DFT results

[HSE12] niobium aluminum carbide (Nb2AlC) in R3m, no. 160: volume = 14 Å³ per atom
[HSE06] SrAuCuSi2 in I-4m2: elastic constant C33 = 166.1 GPa, elastic constant C44 = 61.84 GPa, Poisson's ratio (Hill average) = 0.257, longitudinal speed of sound in a polycrystal = 4.728 km/s, transverse speed of sound in a polycrystal = 2.703 km/s, elastic Debye temperature = 337.0 K
[QSGW] AlNbO4 in F-43m: theoretical smallest direct gap = 8.886 eV
[BLYP] barium cobalt iridium arsenide (BaCoIrAs2) in F222, no. 22: theoretical band gap = 0.0 eV
[HISS] β-zirconium monosilicide, +1% (010) biaxial strain: lowest optical phonon at the zone centre (negative if imaginary) = 157.9 cm⁻¹
[PBEsol] In-Sc compound InSc in P4/mmm, no. 123: resistivity times mean free path, ρλ (along c) = 13.80 10⁻¹⁶ Ω m²
[r²SCAN] Zr-Ti-Ni compound ZrTiNi in P4/nmm, no. 129, lattice parameters set to ZrTiPd values (remark: without LO-TO splitting): highest zone-center phonon frequency = 259 cm⁻¹
[r²SCAN] KCuCl2 in I-42d, +1.5% biaxial strain in the (001) plane: volume = 24 Å³ per atom
[PET-OMAD-S+D3(BJ) (machine-learned potential)] PbBrI in R-3m, no. 166, -2% (0001) biaxial strain: volume = 35 Å³ per atom
[r2SCAN+D4] K2CdThTe2S2 in P2/m: hole mass (harmonic mean over directions) = 0.458 m_e
[SevenNet-0 (machine-learned potential)] Fe-Mn compound Fe7Mn in Im-3m, no. 229: formation energy = 0.0 eV per atom
[DD-r2SCANH] bismuth oxide (Bi4O7) in P-1, no. 2: theoretical smallest direct gap = 2.739 eV [lab value: band gap 1.82 eV (powder, UV-vis diffuse reflectance)]